crystal  space group  system  method  remark  valence band maximum below the vacuum level [eV]  expt.
GaAlP2  P-4m2  (100) surface, 17.5 Å film  PBEsol+D3  -  5.52  -
Ge(101) surface  I4/mmm  10.3 Å film, hydrogen-capped  HSEsol  -  4.75  -
C(110) surface  Fd-3m  3.8 Å film, hydrogen-capped  LDA  -  4.20  -
Ga4AlP4As  Imm2  (100) surface, 7.8 Å film  PBEsol  -  5.31  -
chalcopyrite GaAgTe2(110) surface  -  8.9 Å film  HSE06  -  5.67  -
Ga3PAsSb(11-20) surface  P3m1  8.0 Å film  LDA  -  5.05  -
Ga2Te3(010) surface  Cc  14.2 Å film  RPBE  -  4.54  -
GaIn3As4  R3m  (11-20) surface, 4.3 Å film  PBE  -  5.15  -
HfO2  -  (001)-cut slab, about 13 Å thick, with Se for the outermost O  HSE06@PBE  -  6.80  -
AlIn2P2As(11-20) surface  P3m1  6.2 Å film  rev-vdW-DF2  -  5.46  -
Zn6K2O7(110) surface  P4_2/mnm  7.7 Å film  r2SCAN  -  3.27  -
SnGeSe2  P21/m  sheet, 1 layer  LDA  -  5.03  -
AlGa4Sb5(100) surface  Imm2  8.8 Å film  PBE  -  4.59  -
orthorhombic GeSe  -  two-dimensional crystal, 3 layers  rev-vdW-DF2  -  4.71  GeSe (orthorhombic (GeS-type, Pnma)): ionisation energy 5.47 eV (photoemission)
zinc-blende SiGe(110) surface  -  3.9 Å film, hydrogen-capped  PBE  -  4.95  -
In4TeSeS2  Cm  two-dimensional crystal, 1 layer  PBE+D3(BJ)  doubtful  5.58  -
B2CSe  -  two-dimensional crystal  PBE  doubtful  3.83  -
PbGeS3  -  sheet  PBE+D3(BJ)  -  5.72  -
HSnPO3  Cc  two-dimensional crystal, 2 layers  rev-vdW-DF2  -  6.19  -
GeSi3  R3m  (11-20) surface, 9.7 Å film, hydrogen-capped  r2SCAN  -  4.73  -
BiSbSTe2  R3m  two-dimensional crystal, 1 layer  HSE06  doubtful: the step to a band edge, which was taken from another method's bands, may not hold here  6.45  -
wurtzite GaAs  P63mc  (10-10) surface, 3.5 Å film  HSE06@PBE  -  5.66  GaAs (F-43m): ionisation energy 5.5 eV (sum of gap and electron affinity)
MoSeS  Pm  two-dimensional crystal, 2 layers  LDA+SOC  doubtful  5.36  -
ZnNaSb  -  (100)-cut slab, about 11 Å thick, with Li for the outermost Na  PBEsol  -  4.13  -